formula; space group; case; functional; remark; result; experiment
Hg4S3Se; I4/mmm, #139; -; DFT (PBEsol); -; enthalpy of formation -0.09 eV per atom; -
CaAuAs; P-6m2, #187; -; PET-OMAD-S (machine-learned potential); -; enthalpy of formation -0.83 eV per atom; -
Zr6MoSn; Pm-3, #200; -; PET-MAD-S 1.6 (machine-learned potential); -; "polycrystalline longitudinal elastic wave velocity v_l 4.635 km s⁻¹; transverse wave speed c_T in a polycrystalline solid 2.430 km s⁻¹; Debye temperature from elastic constants 290.1 K"; -
BaAu3Ga2; P6/mmm, #191; -; DFT (PBEsol); -; "elastic stiffness constant C33 140.7 GPa; elastic stiffness constant C44 35.56 GPa; unscreened plasma energy averaged over polarisation directions 5.766 eV; unscreened plasma energy in the basal plane 4.336 eV; ħω_p,c 7.881 eV; product of resistivity and electron mean free path, averaged over directions 12.33 10⁻¹⁶ Ω m²"; -
CaMg2NSb; P4/mmm, #123; -; DFT (PBEsol); -; enthalpy of formation -0.84 eV per atom; -
In4P2AsSb; P-4m2, #115; -; PBE0; -; calculated band gap 1.23 eV; -
CaCuSn; P4/nmm, #129; -; DFT (PBEsol); -; D(E) averaged from about 0.2 eV below to about 0.2 eV above E_F 0.491 states/eV per atom; -
Y2ScPt6Pd3; C2/m; -; HSE06 hybrid DFT; -; "D(E) averaged from about 0.4 eV below to about 0.4 eV above E_F 0.485 states/eV per atom; maximum phonon frequency at Γ (simulation cell) 214.2 cm⁻¹; excess enthalpy over a mechanical mixture of P4/mmm YPt2Pd and P4/mmm ScPt2Pd 9.065 meV/atom"; -
GaAl6BN8; P-4m2, #115; -; DFT (PBEsol); -; bulk modulus 213 GPa; -
GeSiO3; R-3; -; LC-ωPBE+SOC; -; calculated band gap 9.31 eV; -
CuSiPS; R3m, #160; -; HSE06 hybrid DFT; -; "calculated smallest valence-to-conduction band gap at the same k-point 1.844 eV; harmonic mean of the directional hole effective masses 0.467 mₑ"; -
Zn3HgS4; P-43m; -; rev-vdW-DF2; -; calculated band gap 1.07 eV; -
In3GaPSb3; Pm, #6; -; CAM-B3LYP; -; calculated band gap 2.24 eV; -
ilmenite-type MgGeO3; R-3; -2% uniaxial strain along [0001]; CHGNet 0.3.0+D3(BJ) (machine-learned potential); -; mean atomic volume 9.8 Å3/atom; unstrained MgGeO3 (R-3): volume = 9.67 Å³/atom (diffraction)
YInO3; Pnma; -0.8% biaxial strain in the (010) plane; DFT (PBEsol); without LO-TO splitting; ω_max(Γ) 628 cm⁻¹; unstrained YInO3 (P63cm): highest zone-centre phonon = 611 cm⁻¹ (powder, 295 K, Raman)
BaAu2BP; I4mm, #107; -; r²SCAN+D3(BJ)-ATM; -; enthalpy of formation -0.35 eV per atom; -